Simulation summary

We ran HSE06 on BaHfV2O7 in Imma and found that its net spin moment is 0.18 μ_B/atom.
We ran PBEsol on BaCoSO in Cmcm, no. 63 (FM spin arrangement) and found that its electronic DOS in a window of about ±0.4 eV centered on the Fermi energy is 0.670 states/eV per atom and its maximum local spin moment is 2.197 μ_B. Experimentally, BaCoSO (Cmcm) has an ordered moment of 2.75 μB (for Co, at 3.5 K, by neutron diffraction, on a powder).
We ran PBEsol on WMoN2 in Cm, no. 8 (remark: doubtful: it includes the strain energy of another functional's geometry) and found that its ΔE_f is -0.53 eV per atom.
When HfV in Pm-3m, no. 221 is calculated with PBEsol (remark: not the ground state), the electronic DOS in a window of about ±0.2 eV centered on the Fermi energy is 1.739 states/eV per atom, the average Fermi velocity is 3.133 10⁵ m/s, the degree of spin polarisation around E_F is -12.77 % and the maximum local spin moment is 1.243 μ_B.
We ran PBEsol on cubic zirconium carbide (remark: without LO-TO splitting) and found that its top zone-centre optical mode is 443 1/cm. When it is measured, the zone-centre TO phonon is 13 THz (zone-centre optical mode, TO and LO not distinguished).
We ran PBE on FeMnF4 in Cmmm and found that its mean atomic volume is 13.0 A^3/atom.
We ran PBEsol on Ga3N2P in P63mc, no. 186 and found that its lattice constant a is 3.384 angstrom, its lattice parameter c is 16.93 angstrom, its density is 5.307 g/cm³ and its mean NN distance is 2.013 angstrom.
When rutile MgF2 in P42/mnm (-0.5% biaxial strain in the (001) plane) is calculated with PBEsol (remark: without LO-TO splitting), the top zone-centre optical mode is 514 1/cm. Experiment gives unstrained MgF2 (P42/mnm) a highest zone-centre phonon of 515 cm⁻¹ (polarized Raman scattering at room temperature).
When WCo2 in P-3m1, no. 164 (fixed WMo2 cell) is calculated with LDA, the mean NN distance is 2.643 angstrom and the average distance from the Co site to its 8 nearest neighbors is 2.736 angstrom.
We ran PET-OMAD-S+D3(BJ) (machine-learned potential) on TiSnS3Se in P3m1, no. 156 and found that its ΔE_f is -0.92 eV per atom.
We ran PBE on Li4Co3Si in R32 and found that its net spin moment is 0.35 μ_B/atom.
We ran PBE on hafnia (HfO2) in P42/nmc, no. 137 (biaxial ε_∥ = +3%, (001) plane) and found that its effective mass of electrons is 0.77 m_e.